Computed values

Calculations on trigonal cesium rubidium zirconium fluoride (CsRbZrF6) [P-3m1] (+0.75% [1-100] uniaxial strain) with r²SCAN yield a mean atomic volume of 18.5 Å3/atom.
With HSE06@PBE, we obtain for monoclinic magnesium zinc oxide (MgZnO2) [Cm] ((001) plane strained biaxially by +1.5%) a calculated band gap of 3.63 eV. When MgZnO2 (alloy, P63mc) is measured, the band gap is 4.5 eV (film).